Calculated properties

Within r2SCAN+rVV10, monoclinic B3LaO6 [C2/c] (treated as non-magnetic) is found to have a computed E_gap of 5.54 eV.
monoclinic AcITe [P21/c] was studied in DFT-HSE06, where its computed E_gap equals 2.60 eV.
Within r2SCANh, rhombohedral BaRaSe2 [R-3m] is found to have a computed E_gap of 3.02 eV.
Within DFT-r2SCAN, monoclinic MgNaO2Rb [C2/c] is found to have a computed E_gap of 3.44 eV.
Within DFT-HSE06, tetragonal AgCl2Cs is found to have a computed E_gap of 3.79 eV. Experiment gives AgCl2Cs (Cmcm) a band gap of 4.17 eV (powder, UV-vis absorption).
Within r2SCANh, Mg2OsH4 [Cmcm] is found to have a computed E_gap of 2.34 eV.
Cu3BS3 [R3c] was studied in DFT-HSE06, where its computed E_gap equals 1.51 eV.
Within DFT-HSE06, triclinic AsGe3KSe5 [P1] is found to have a computed E_gap of 1.75 eV.
Within DFT-r2SCAN, Ta2ZnGa2Al3 [P-4m2] is found to have a computed E_gap of 0.00 eV.
Within DFT-HSE06, KVF6 [P-31c] is found to have a computed E_gap of 5.19 eV.
tetragonal Se4TiZn2 [I-42m] was studied in HSE06+D3, where its computed E_gap equals 2.66 eV.
rhombohedral MgO3Pb [R-3] was studied in r2SCANh, where its computed E_gap equals 2.36 eV.